DFT results

ZnGa2HfN4 [I-42m] | PET-OMat-S (machine-learned potential) | bulk modulus B0 152 GPa
diamond cubic Sn | DFT (PBEsol) | average volume per atom 34.9 Å3/atom; vs experiment: volume 34.19 Å³/atom (diffraction)
CsSnH [Ama2], +1.5% shear, axes [010] and [100] | PET-MAD-S 1.6 (machine-learned potential) | energy relative to the unstrained structure 0.139 meV/atom | shearing stress 0.073 GPa
Nb3Pt4 [I4/mmm] | DFT (r2SCAN) | mass density 15.15 g cm⁻³ | average distance from each atom to its closest neighbor 2.727 Å | unit-cell edge length a 3.381 Å | c-axis length 20.31 Å | first-shell ⟨d⟩ at the Nb site 2.952 Å
Ga2Al3P2As3 [R3m] | DFT (LDA) | average volume per atom 21.5 Å3/atom
LaMg6Al2 [P4/mmm] | DFT (r2SCAN) | ΔHf -0.16 eV atom⁻¹
antiperovskite Co4N, ε = +2% along [111], all other strain components zero | PET-OMat-S (machine-learned potential) (remark: without LO-TO splitting) | ω_max(Γ) 606 1/cm
MgRhAl [P-62m] | PET-MAD-S 1.6 (machine-learned potential) | ΔHf -0.62 eV atom⁻¹
ordered Na0.5Li0.5ZnI3 [Cm] | r2SCAN+D3(BJ) | average volume per atom 34.2 Å3/atom
Bi2In2S5O [P1], (010) in-plane biaxial strain of -1.5% | DFT (r2SCAN) | unit-cell edge length a 6.370 Å | lattice parameter b 6.742 Å | c-axis length 6.759 Å | mass density 5.909 g cm⁻³ | average distance from each atom to its closest neighbor 2.377 Å | smallest first-neighbour distance of oxygen 2.116 Å
Ti3In [Pm-3m] | DFT (PBEsol) (remark: doubtful) | average Fermi velocity 2.009 10⁵ m/s
BaSrTiTe4 [P21/m] | DFT (PBEsol) | ΔHf -1.22 eV atom⁻¹
WC-type ZrSe | DFT (r2SCAN) | unit-cell edge length a 3.579 Å | c-axis length 3.628 Å | mass density 7.024 g cm⁻³ | average distance from each atom to its closest neighbor 2.749 Å | mean bond length at the Se site for 6-fold coordination 2.749 Å
Ti2SiC [P4/mmm], -1% uniaxial strain along [100] | DFT (r2SCAN) (remark: without LO-TO splitting) | ω_max(Γ) 551 1/cm
Fr2LuInI6 [Fm-3m] | r2SCAN+D3(BJ)-ATM | mean clamped-ion dielectric constant 4.009 | n∞ (orientational average) 2.002 | birefringence (ne − no) 0.000
TiPtIn [P63/mmc] | r2SCAN+rVV10 | ΔHf -0.66 eV atom⁻¹
ordered ZnS0.6Te0.4 [C2], -1.5% uniaxial strain parallel to [010] | DFT (LDA) | computed minimum vertical band gap 1.255 eV
Pt2AgZn [P4/mmm] | DFT (PBEsol) | average volume per atom 14.8 Å3/atom
CoAl3 [P63/mmc] | EAM (force field) | c11 -65.51 GPa | c12 182.9 GPa | c13 46.65 GPa | c33 141.1 GPa | c44 3.37 GPa
Co2FeAl [Fm-3m], -1.5% uniaxial strain along [111] | SevenNet-0 (machine-learned potential) | average volume per atom 11.5 Å3/atom
Mg3RuNi2In3 [P-62m] | DFT (r2SCAN) | mass density 6.856 g cm⁻³ | average distance from each atom to its closest neighbor 2.722 Å | unit-cell edge length a 7.518 Å | c-axis length 3.146 Å | mean bond length between the Ru site and its 11 nearest neighbours 2.785 Å
PbFe2I6 [C2/m] | r2SCAN+rVV10 | magnetic moment 0.89 Bohr magnetons per atom
ordered In0.5Al0.5As0.5P0.5 [P-4m2] | SCAN | computed minimum vertical band gap 1.351 eV
RuRh2Zn [P4/mmm] | MACE-MPA-0 (machine-learned potential) | bulk modulus B0 219 GPa